DFT results

We ran PET-OMat-S (machine-learned potential) on tetragonal IrRhNi2Al4 (110) (P4/mmm) (6.2 Å film) and found that its E_surf is 1.6 J m⁻².

When tetragonal Cu3Sn (100) (I4/mmm) (9.6 Å film) is calculated with hybrid DFT (HSE06), the calculated band gap E_g is 0.0 eV. Measurements on bulk Cu3Sn (Cmcm) find a band gap of 0 eV (metallic, no gap).

When a neutral Cu vacancy in NiCuAl (I4mm) (27-atom cell, from the pure elements) is calculated with DFT-PBEsol, the defect formation enthalpy ΔH_f is 0.8 eV.

We ran DFT (LDA) on a selenium-on-phosphorus substitution (Se_P) (site 1 of 2) in monoclinic La5P4S (C2/m) (1 in 12) and found that its density of states within about 0.4 eV of the Fermi energy is 0.252 states/eV per atom.

When tetragonal MgFeNi2C (P4/mmm) is calculated with DFT (LDA), the density of states within about 0.4 eV of the Fermi energy is 0.873 states/eV per atom and the largest atomic spin magnetic moment is 0.000 Bohr magnetons.

When Pb substituting for Nb in BaNb2O6 (Pbam) (25% Pb) is calculated with DFT (r2SCAN), the lattice parameter a is 6.300 Å, the unit-cell edge length b is 10.48 Å, the cell parameter along the c axis is 3.915 Å, the average distance from the dopant site to its 6 nearest neighbors is 2.174 Å and the relative change in volume per atom is 3.357 %.

When tetragonal Ga8Sn (I4/mmm) is calculated with DFT (r2SCAN), the E_f is 0.2 eV per atom.

When an yttrium-on-lanthanum substitution (Y_La) in orthorhombic La2HfO5 (Cmcm) (1 in 8) is calculated with hybrid DFT (HSE06), the lattice parameter a is 4.181 Å, the unit-cell edge length b is 11.87 Å, the cell parameter along the c axis is 11.11 Å, the average distance from the dopant site to its 6 nearest neighbors is 2.312 Å and the relative change in volume per atom is -1.482 %.

When hexagonal Zr4RuAlC2 (11-20) (P-6m2) (6.5 Å film) is calculated with DFT (r2SCAN) (remark: doubtful), the density of states within about 0.2 eV of the Fermi energy is 0.538 states/eV per atom.

When orthorhombic KHg2AlS4 (010) (I222) (11.2 Å film) is calculated with DFT (r2SCAN), the ionization energy is 6.5 eV.

When monoclinic Ga5Al3Sb8 (Pm) is calculated with DD-r2SCANH, the calculated largest E_g near the Fermi energy is 0.911 eV and the calculated electronic gap between occupied and empty levels is 0.911 eV.

When an oxygen-on-fluorine substitution (O_F) in rhombohedral NaLi2MoF6 (R-3) (1 in 24) is calculated with r2SCAN+D3(BJ) (remark: doubtful), the calculated largest E_g near the Fermi energy is 0.875 eV.

We ran r2SCAN+D4 on tetragonal Sr2Au4Ga3Al (P-4m2) and found that its density of states within about 0.4 eV of the Fermi energy is 0.417 states/eV per atom.

When the (111) surface of Rh3Ni (Pm-3m) (10.7 Å film) is calculated with DFT-PBEsol, the work function φ is 5.2 eV.

When a neutral H interstitial in LiOsCl6 (C2/m) (32-atom cell, from the pure elements) is calculated with DFT (r2SCAN) (remark: doubtful: it includes the strain energy of another functional's geometry), the defect formation enthalpy ΔH_f is -0.1 eV.

When tetragonal Ir2Rh (001) (I41/amd) (5.7 Å film) is calculated with optB88-vdW, the density of states within about 0.2 eV of the Fermi energy is 1.415 states/eV per atom.

We ran hybrid DFT (HSE06) on Cl substituting for S (site 1 of 3) in La3NiInS7 (P63) (1 in 14) (remark: not the ground state; doubtful) and found that its calculated largest E_g near the Fermi energy is 1.199 eV.

We ran DFT-PBEsol on a titanium-on-zirconium substitution (Ti_Zr) in rhombohedral Hf4ZrC4N (R3m) (1 in 4) and found that its density of states within about 0.4 eV of the Fermi energy is 0.171 states/eV per atom.

We ran hybrid DFT (HSE06) on a neutral Ge vacancy in Hf2GeSb (P63/mmc) (32-atom cell, from the pure elements) (remark: doubtful: it includes the strain energy of another functional's geometry) and found that its defect formation enthalpy ΔH_f is 3.6 eV.

We ran DFT (r2SCAN) on BaPd2Ag4 (I4/mmm) and found that its E_f is -0.2 eV per atom.

We ran mTASK on tetragonal Na2PdH4 (101) (I4/mmm) (12.3 Å film) and found that its calculated band gap E_g is 4.3 eV.

When a germanium-on-silicon substitution (Ge_Si) (next to 5 Si, 4 V and 1 W) in tetragonal TaV2W2Si10 (I4/mmm) (10% Ge) is calculated with r2SCAN+SOC, the density of states within about 0.4 eV of the Fermi energy is 0.264 states/eV per atom.

We ran sX-LDA on the (100) surface of AgIBr2 (C2/m) (14.7 Å film) and found that its ionization energy is 6.5 eV.

When monoclinic SnHfSi2O7 (C2) is calculated with PBE0, the calculated largest E_g near the Fermi energy is 4.870 eV and the calculated electronic gap between occupied and empty levels is 4.870 eV.

We ran revTPSS on a neutral gold-on-cesium antisite (Au_Cs) in monoclinic CsAgAu2Se2 (C2/m) (36-atom cell) and found that its calculated largest E_g near the Fermi energy is 1.434 eV and its calculated electronic gap between occupied and empty levels is 1.434 eV.

When hexagonal MgHfNi (P-62m) is calculated with DFT-PBEsol, the density of states within about 0.4 eV of the Fermi energy is 0.805 states/eV per atom.

We ran DFT (r2SCAN) on a nickel-on-cobalt substitution (Ni_Co) (site 2 of 2) in orthorhombic NbWIr3Co3 (Amm2) (1 in 12) and found that its lattice parameter a is 4.317 Å, its unit-cell edge length b is 5.415 Å, its cell parameter along the c axis is 9.206 Å, its average distance from the dopant site to its 12 nearest neighbors is 2.653 Å and its relative change in volume per atom is 0.076 %.

When tetragonal RhAg8 (I4/mmm) is calculated with PET-OMat-S (machine-learned potential), the Voigt–Reuss–Hill shear modulus is 27.06 GPa, the E_VRH is 74.02 GPa, the elastic constant C11 is 142.6 GPa, the elastic constant C12 is 56.31 GPa, the elastic constant C13 is 82.47 GPa and the elastic constant C33 is 112.3 GPa.

We ran hybrid DFT (HSE06) on a neutral thallium vacancy defect (Vac_Tl) in tetragonal Tl2CdGeSe4 (I-42m) (32-atom cell) and found that its calculated largest E_g near the Fermi energy is 1.763 eV and its calculated electronic gap between occupied and empty levels is 0.000 eV. Experimentally, undoped Tl2CdGeSe4 (tetragonal, I-42m) has a band gap of 1.71 eV.

When a neutral interstitial hydrogen atom (H_i) in cubic NbRhCo4 (F-43m) (24-atom cell, from the pure elements) is calculated with DFT-PBEsol, the defect formation enthalpy ΔH_f is 0.1 eV.

We ran DFT (r2SCAN) on a copper-on-magnesium substitution (Cu_Mg) in tetragonal Mg2AuIn (P4/mmm) (1 in 16) and found that its energy of substitution is 1.0 eV.

We ran hybrid DFT (HSE06) on the (11-20) surface of HNiOCl (P63mc) (5.0 Å film) and found that its E_surf is 0.4 J m⁻².